Crystal; Space group; Case; Functional; Remark; Result; experimental value
PbCdTeO6; P312; -; r2SCAN+rVV10; -; calculated E_gap 1.20 eV; -
monoclinic Y2O3; -; -; DFT (r2SCAN); -; "mass density 5.45 g cm⁻³; E_compound − E_competing phases 34 meV atom⁻¹; cohesion energy 7.19 eV atom⁻¹"; "density 5.43 g/cm³ (monoclinic); Y2O3 (cubic, Ia-3): cohesive energy 7.27 eV per atom (atomization enthalpy at 298 K, thermochemical cycle)"
Ba3BiO5; C2/m; -; r2SCAN+rVV10; -; compression modulus 82 GPa; -
YNi; Cmcm; -; DFT (r2SCAN); -; average volume per atom 20.1 A^3/atom; YNi (Pnma): volume 20.34 Å³/atom (diffraction)
MoO3(101) surface; I-42d; -; DFT (r2SCAN); -; E_surf 0.43 J/m2; -
chalcopyrite-type ZnGeP2; -; gap: own, wavelength: 589, thickness: 500; r2SCAN with independent particles and r2SCAN's gap, where absorption reaches 1 per μm; by direct transitions alone, 0.54 eV above the indirect gap; optical absorption edge taken at α = 1 μm⁻¹ 1.97 eV; -
SiC; P6_3; -; HSEsol; -; average volume per atom 10.3 A^3/atom; SiC (27-layer polytype, R3m): volume 10.34 Å³/atom (diffraction)
alpha-cristobalite SiO2; P41212; -; r2SCAN+rVV10; -; compression modulus 18 GPa; bulk modulus 16.4 GPa (α-cristobalite, 298 K, adiabatic, Voigt-Reuss-Hill average)
TiNiSb; F-43m; -; DFT (r2SCAN); -; E_form -0.55 eV atom⁻¹; -
VReSi4; P2_1/m; -; DFT (r2SCAN); -; E_form -0.41 eV atom⁻¹; -
V5FeNi2; P-4m2; -; DFT (r2SCAN); -; net spin moment 0.00 μ_B/atom; -
CsNb19Sb5Te4; P4mm; -; r2SCAN+rVV10; -; "shear modulus of elasticity 22 GPa; elastic modulus (E) 56 GPa"; -